GGA-PBEsol run on tetragonal GeSiO4 (#82), biaxially strained by -3% in the (001) plane, cell otherwise fixed finished: energy relative to the unstrained cell = 5.377 meV/atom, mean in-plane stress, positive in tension = -1.663 GPa
GGA-PBE run on cubic TiSrO3 (#221), (001) in-plane biaxial strain of +1.6% finished: lowest optical phonon at the zone centre (negative if imaginary) = -210.6 cm⁻¹, mean electronic relative permittivity = 6.405; vs observed: unstrained TiSrO3 (cubic perovskite, Pm-3m): electronic permittivity 5.1 (single crystal, ellipsometry)